First-principles data

BaMgAuZn [R3m], (11-20) surface, 9.4 Å film
functional: r²SCAN
density of states within about 0.2 eV of the Fermi level: 0.656 states/eV per atom

Na3NbSe4 [I-43m], (001) surface, 11.0 Å film
functional: r²SCAN
calculated smallest direct gap: 1.712 eV

Ga8PAs4Sb3 [Cm], neutral Ga vacancy (site 5 of 8), 32-atom cell, from the pure elements
functional: MACE-MPA-0 (machine-learned potential)
defect formation energy: 1.58 eV

Cs2GeBr6 [Fm-3m], (110) surface, 3.8 Å film
functional: PBEsol
electron affinity: 4.72 eV

NbZr2Hf2S10 [P-3m1], Nb_i^0 center, simulation box of 45 atoms
functional: LDA
density of states within about 0.4 eV of the Fermi level: 0.372 states/eV per atom

beta-BiF3(100) surface, 9.8 Å thick layer
functional: AM05
remark: doubtful: it includes the strain energy of another functional's geometry
surface energy: 0.73 J/m²

GaAu4La2Si3 [P-4m2], V_Au^0 center (site 3 of 3), simulation box of 30 atoms
functional: r²SCAN
mean outward shift of the defect site's first shell of neighbours: -0.316 Å
largest shift of a host atom: 0.673 Å

InB4PSb4 [I-4], In_i^0 center, 30-atom cell, μi = μi(pure element)
functional: PBEsol
defect formation energy: 4.20 eV

V3Co13 [Amm2], neutral H interstitial, 32-atom cell
functional: r²SCAN
remark: doubtful
density of states within about 0.4 eV of the Fermi level: 0.916 states/eV per atom
spin polarisation near the Fermi level: -41.74 %
net spin moment of the cell: 31.67 μB
largest spin moment on one atom: 1.840 μB

SnHf3Se6Te2 [Cm], two-dimensional structure, 1L
functional: r2SCAN+D3(BJ)
cleavage energy: 0.31 J/m²

CuRuNb(110) surface [I4mm], 6.8 Å thick layer
functional: PBEsol
calculated band gap: 0.00 eV

MgLa2N2 [I4/mmm], (110) surface, 10.6 Å film
functional: MS0
density of states within about 0.2 eV of the Fermi level: 0.368 states/eV per atom

NaAlAsO4F [C2/c]
functional: HSE06
volume: 11.2 Å³ per atom
experiment: volume = 10.93 Å³/atom (diffraction)

Al3Ni2IrY3 [P31m], Al_i^0 center, 27-atom cell, μi = μi(pure element)
functional: PET-OMat-S (machine-learned potential)
remark: doubtful: a label or description may not fit the structure that was computed
defect formation energy: 1.01 eV

InCaF6(001) surface [Fm-3m], 17.2 Å thick layer
functional: vdW-DF3-opt1
remark: doubtful: it includes the strain energy of another functional's geometry
surface energy: 0.33 J/m²

TiNb2Cu [P4mm], neutral Ti-on-Nb antisite (next to 4 Cu, 8 Nb and 2 Ti), 32-atom cell
functional: HSE06
density of states within about 0.4 eV of the Fermi level: 0.778 states/eV per atom